According to PBE0, BaCd2P2 (space group P-3m1, No. 164) (biaxially strained by +0.5% in the (11-20) plane) has a calculated band gap of 1.86 eV. In experiments on unstrained BaCd2P2 (P-3m1), the band gap is 1.51 eV (extrapolated with Varshni's formula, for 0 K, by photoluminescence). According to GGA-PBE, C16 Zr2Ni (biaxially strained by +3% in the (001) plane) has a N(E) within ~0.2 eV of EF of 1.211 states/eV per atom, an energy relative to the unstrained structure of 18.31 meV per atom and an average in-plane stress (σxx + σyy)/2 (tensile > 0) of 5.063 GPa. At the SevenNet-l3i5 (machine-learned potential) level, La3Al (space group Pm-3m, No. 221) shows an E_f of -0.21 eV/atom. According to GFN1-xTB (tight binding), SiGe (space group Pmna, No. 53) (biaxially strained by -2% in the (001) plane) has a lowest zone-centre optic mode frequency (negative when imaginary) of 61.85 1/cm. At the GGA-PBEsol level, Mo6O (space group P-31m) (on the lattice of Ti6O) shows a ⟨dNN⟩ of 2.145 Å and a mean first-shell distance at the Mo site of 2.145 Å. According to GGA-PBE, Mg4HfSnSi2N8 (space group P1, No. 1) has a direction-averaged hole mass mh (harmonic mean) of 2.551 m₀. At the PBE+D3(BJ) level, trigonal IrTe2 shows a cell volume per atom of 23.7 Å³ per atom. Experimentally, IrTe2 (C2) has a volume of 23.77 Å³/atom (100 K, diffraction). According to GGA-PBEsol, Si5C7 (space group Cm, No. 8) (biaxially strained by +0.5% in the (010) plane) has a N(E) within ~0.4 eV of EF of 0.099 states/eV per atom, an energy relative to the unstrained structure of 0.716 meV per atom and an average in-plane stress (σxx + σyy)/2 (tensile > 0) of 2.086 GPa. At the PET-OMat-S+D3(BJ) (machine-learned potential) level, cubic perovskite CsCaBr3 (space group Pm-3m) shows a cell volume per atom of 36.8 Å³ per atom. At the PBE+U level, ScMn3B4O12 (space group R32, No. 155) shows an E_f of -2.59 eV/atom. At the GGA-PBE level, Hf4NiP (space group P4/mcc, No. 124) shows a cell volume per atom of 17.9 Å³ per atom. At the PBE+U level, Ca4Ni6MoO16 (space group Fmm2, No. 42) shows a magnetic moment per atom of 0.00 μ_B/atom. According to CHGNet 0.3.0 (machine-learned potential), Re2MoO9 (space group P4/mmm, No. 123) has a bulk modulus of 196 GPa. At the GGA-PBE level, AlCu (space group P4/mmm) shows a ρλ figure of merit for basal-plane transport of 9.018 10⁻¹⁶ Ω m² and an out-of-plane (c-axis) ρλ product of 6.406 10⁻¹⁶ Ω m². According to GGA-PBEsol, Mg3FeSi2O8 (space group Pmc21, No. 26) (uniaxially strained by +2.25% along [010]) (remark: doubtful: the gap is so narrow that the bands may be inverted) has an average electron effective mass of 3.48 m₀. At the PBE+U level, TlCoW2O8 (space group P1, No. 1) shows a calculated lowest unoccupied minus highest occupied band energy on the Brillouin-zone sampling grid (can exceed the band gap, 0 if smaller than 0.1 eV) of 1.31 eV.